DFT results

Compound; Symmetry; Case; Theory; Remark; Result; measured
TiVGe2; Pmm2; -; PBE; -; "lattice parameter along the a axis 2.941 angstrom; unit cell dimension b 4.132 angstrom; c-axis lattice parameter 5.069 angstrom; theoretical density 6.579 g/cc; average nearest-neighbor distance 2.661 angstrom; minimum first-shell distance around Ti 2.690 angstrom"; -
tetragonal TaTiO4; I-4m2, tetragonal; -; MACE-MPA-0 (machine-learned potential); -; average volume per atom 12.5 Å^3/atom; -
tetragonal ordered CuGa0.5Al0.5S2; I-4, tetragonal; -; PBE+D3(BJ); -; electron effective mass 0.17 m₀; -
hexagonal HgZr4GeC2; P-6m2, hexagonal; -; PET-MAD-S 1.6 (machine-learned potential); -; "Voigt–Reuss–Hill shear modulus 65.52 GPa; VRH Young's modulus 165.3 GPa; elastic stiffness coefficient c11 224.6 GPa; elastic stiffness coefficient c12 60.99 GPa; elastic stiffness coefficient c13 70.25 GPa; elastic stiffness coefficient c33 188.6 GPa"; -
trigonal ordered W0.5Mo0.5N; P-3m1, trigonal; -; PW91; -; "density of states within about 0.2 eV of the Fermi energy 0.436 states/eV per atom; Fermi velocity averaged over the Fermi surface 7.361 10⁵ m/s"; -
monoclinic ZrMgO3; Cm, monoclinic; -3.6% biaxial strain in the (001) plane; PBE; -; average volume per atom 11.8 Å^3/atom; -
B3 AgCl; -; +1% uniaxial strain along [110]; PBE; -; "E_strained − E_unstrained 0.077 meV atom⁻¹; uniaxial stress (tension positive) 0.110 GPa"; -
trigonal ordered Cd0.5Hg0.5S0.5Se0.5; P3m1, trigonal; +1.6% uniaxial strain along [0001]; HSE06; -; calculated lowest direct bandgap 0.480 eV; -
thortveitite-type Mn2P2O7; C2/m, monoclinic; +0.5% biaxial strain in the (100) plane; r2SCAN; -; calculated VBM–CBM gap 2.87 eV; -
rhombohedral CuNaClI; R3m, rhombohedral; at 2 GPa; PBE; -; calculated VBM–CBM gap 1.61 eV; -
CdCl2-type NiCl2; R-3m, rhombohedral; -3% biaxial strain in the (0001) plane, other dimensions held; LDA; -; magnetic moment per atom 0.67 μB per atom; -
hexagonal Y2OTe2; P-6m2, hexagonal; -; r2SCAN; -; calculated VBM–CBM gap 0.87 eV; -
orthorhombic ordered Mo0.75W0.25S2; Imm2, orthorhombic; +1.5% biaxial strain in the (010) plane; PBE+D3(BJ); -; average volume per atom 17.7 Å^3/atom; -
In6GaAlN8; Pm; at 6 GPa; PBE; -; "longest center-to-vertex distance in the Ga coordination polyhedron 2.102 angstrom; ΔV/V_0 -4.074 %"; -
CuZn2O3; R3; at 5 GPa; PBEsol; -; average volume per atom 11.3 Å^3/atom; -
As2Te3; -; two-dimensional structure, +1.5% uniaxial strain along a shortest lattice vector, other dimensions held; HSE06; -; CBM depth below vacuum 4.13 eV; -
trigonal Ge2Sn; P-3m1, trigonal; -; LDA; -; density of states within about 0.2 eV of the Fermi energy 0.053 states/eV per atom; -
tetragonal ordered SnS0.5Te0.5; P4/mmm, tetragonal; on the lattice of Pb2STe; r2SCAN; -; "average nearest-neighbor distance 3.144 angstrom; avg. NN distance at the Sn site (6 neighbors) 3.145 angstrom"; -
Sn2ZnO3; -; sheet, +2% biaxial strain in its plane; PBE; -; lowest optical-branch frequency at the BZ center (negative for an imaginary mode) 36.16 cm^-1; -
wurtzite GaN; -; -1.5% uniaxial strain along [0001], other dimensions held; PBEsol; without LO-TO splitting; maximum zone-center phonon frequency (no LO-TO splitting) 698 cm^-1; unstrained GaN (P63mc): highest zone-centre phonon 692 cm⁻¹ (300 K, inelastic x-ray scattering)
tetragonal ZrNbO4; P-4m2, tetragonal; +2.4% biaxial strain in the (001) plane; BLYP; doubtful: the average over energy may be far from the value at the Fermi level itself, and can even change the other way; density of states within about 0.2 eV of the Fermi energy 0.677 states/eV per atom; -
cubic ZrI4; P-43m, cubic; -; rev-vdW-DF2; without LO-TO splitting; maximum zone-center phonon frequency (no LO-TO splitting) 244 cm^-1; -
orthorhombic Ti2Ta2CN3; Pmm2, orthorhombic; -; LDA; doubtful: it includes the strain energy of another functional's geometry; E_form -1.60 eV atom⁻¹; -
monoclinic SbSI; P21/m, monoclinic; -1.5% uniaxial strain along [100], other dimensions held; PBE+D3(BJ); -; "average nearest-neighbor distance 2.725 angstrom; minimum first-shell distance around I 3.115 angstrom; longest center-to-vertex distance in the I coordination polyhedron 3.350 angstrom"; -